DFT (r2SCAN) run on tantalum sulfide (TaS) (P6̄m2) finished: bulk elastic modulus = 210 GPa
r2SCAN+rVV10 run on indium sulfide (In₂S₃) (Pbcn) finished: average volume per atom = 21.4 Å3/atom; vs measured: In2S3 (R-3c): volume 21.83 Å³/atom (diffraction)